- orthorhombic TlNbO4 (Pnc2): DFT (PBEsol) hole mass (harmonic mean over directions) 1.862 m_e, shear modulus (Hill average) 42.91 GPa, Young's modulus (Hill average) 116.3 GPa, Poisson's ratio (Hill average) 0.356, longitudinal speed of sound in a polycrystal 4.952 km/s
- triclinic Hg3As2I2 (P-1), fixed Hg3Sb2I2 cell: r2SCAN+D3(BJ) mean distance to the nearest neighbour 2.721 Å, mean distance from the As site to its 5 nearest neighbours 2.910 Å
- monoclinic CaRu2S4O2 (C2): SCAN+rVV10 density of states within about 0.2 eV of the Fermi level 0.716 states/eV per atom
- CaHfPt2 (P4/mmm): DFT (PBEsol) bulk modulus 108 GPa
- trigonal Hf2SnPtSe8 (P3m1): rVV10 formation energy -0.80 eV per atom
- orthorhombic Mg2RuCd (Imm2): r2SCAN-L volume 17.3 Å³ per atom
- trigonal Cd2Pb2SSe3 (P3m1): rMS-RPBEl hole mass (harmonic mean over directions) 0.770 m_e
- orthorhombic SrO2 (strontium peroxide) (Immm): DFT-LDA volume 14.4 Å³ per atom [measured: SrO2 (I4/mmm): volume 13.76 Å³/atom (diffraction)]